Computed values

compound	space group	system	lab value	method	remark	result
boron carbide (B₄C)	Cm, #8	-	-	SCAN	in the model cell's axes, which needn't be the real crystal's	elastic constant C11 532 GPa; elastic constant C12 98.7 GPa; elastic constant C13 93.1 GPa; elastic constant C33 585 GPa; elastic constant C44 220 GPa; elastic constant C66 200 GPa
barium nickel tantalate (Ba₃NiTa₂O₉)	P3̄m1, #164	-	-	HSEsol	-	spin moment of Ni 1.73 μB
karrooite (MgTi2O5)	Cmcm	-	formation enthalpy -2509 kJ/mol (298 K, NIST-JANAF thermochemical tables)	B3LYP	-	energy of formation -3.33 eV per atom
pyrite-type osmium ditelluride	-	-	volume 21.81 Å³/atom (diffraction)	rVV10	-	volume 23.5 Å³ per atom
cubic cobalt(II) oxide	Fm3̄m, #225	-	volume 9.65 Å³/atom (diffraction)	PBE0	-	volume 9.6 Å³ per atom
211 MAX phase Nb₂AlC	-	-	longitudinal speed of sound 7165 m/s (211 MAX phase), transverse speed of sound 4.306 km/s (polycrystal, ultrasonic speeds of sound), Debye temperature 540 K (polycrystal, calorimetric, low-temperature heat capacity)	revTPSS	-	longitudinal speed of sound 7.34 km/s; transverse speed of sound 4.34 km/s; Debye temperature 587 K
CdMoTeO6	P-421m	on the r2SCAN+rVV10 structure	band gap 3.59 eV (tetragonal)	QSGW	-	calculated least direct gap 5.85 eV
magnesium silicide (Mg₂Si)	Fm3̄m, #225	-	shear modulus 47.6 GPa (Voigt average from measured stiffnesses), Young's modulus 120 GPa (antifluorite), Poisson's ratio 0.18, C11 121 GPa (300 K), C12 22 GPa (single crystal, 298 K, adiabatic)	MS2	-	isotropic shear modulus 51.1 GPa; isotropic Young's modulus 120 GPa; isotropic Poisson's ratio 0.170; elastic constant C11 129 GPa; elastic constant C12 26.1 GPa; elastic constant C13 26.1 GPa
calcium stannate (CaSnO₃)	Pnma, #62	-	-	SCAN	-	energy of formation -2.48 eV per atom
MgIn2S4	Imma	-	-	RPBE	-	bulk modulus 60 GPa
L12 FePd₃	-	-	formation enthalpy -0.1658 eV/atom (high-temperature direct synthesis calorimetry)	r2SCAN-L	-	energy of formation -0.10 eV per atom
Bi12GeO20	I23	-	-	BLYP	-	energy of formation -1.25 eV per atom